As measured, B2S3 (P21/c) has a volume of 20.04 Å³/atom (diffraction). According to HSE06, boron trisulfide-I has a volume of 25.0 Å3/atom.
Experimentally, Nb5Si3 (I4/mcm) has a volume of 16.03 Å³/atom (diffraction). At the revPBE level, pentaniobium trisilicide (I4/mcm, #140) shows a volume of 16.4 Å3/atom.
Experiment gives ErPO4 (I41/amd) a volume of 11.73 Å³/atom (diffraction). According to BLYP, ErPO4 (I41/amd) has a volume of 12.3 Å3/atom.
Experimentally, CaSnO3 (Pnma) has a volume of 12.42 Å³/atom (diffraction). According to AM05, calcium metastannate (Pnma, #62) has a volume of 12.4 Å3/atom.
As measured, BiOI (P4/nmm) has a volume of 24.16 Å³/atom (diffraction). At the LDA level, tetragonal bismuthyl iodide shows a volume of 23.3 Å3/atom.
Experimentally, Ta4AlC3 (P63/mmc) has a volume of 12.64 Å³/atom (293 K, diffraction). According to PBE+D3, Ta$_{4}$AlC$_{3}$ MAX phase has a volume of 12.6 Å3/atom.
At the B3LYP level, strontium lithium aluminum nitride (P$\bar{1}$, #2) shows a volume of 11.7 Å3/atom.
According to SCAN, zinc-blende beryllium monosulfide (F$\bar{4}$3m, #216) has a volume of 14.4 Å3/atom.
When Ba4B11O20F (Cmc21) is measured, the volume is 12.04 Å³/atom (296 K, diffraction). According to r²SCAN+rVV10, Ba$_{4}$B$_{11}$O$_{20}$F (Cmc2$_{1}$, #36) has a volume of 11.9 Å3/atom.
Measurements on YSb (Fm-3m) find a volume of 29.28 Å³/atom (diffraction). According to MS2, NaCl-type yttrium monoantimonide has a volume of 29.4 Å3/atom.
In the lab, SnCl2 (Pnma) shows a volume of 26.49 Å³/atom (diffraction). At the revPBE level, PbCl2-type tin dichloride (remark: it relaxed far from the starting structure) shows a volume of 44.6 Å3/atom.
As measured, PbCuAsS3 (Pmn21) has a volume of 22.49 Å³/atom (diffraction). According to revPBE, seligmannite PbCuAsS$_{3}$ has a volume of 25.2 Å3/atom.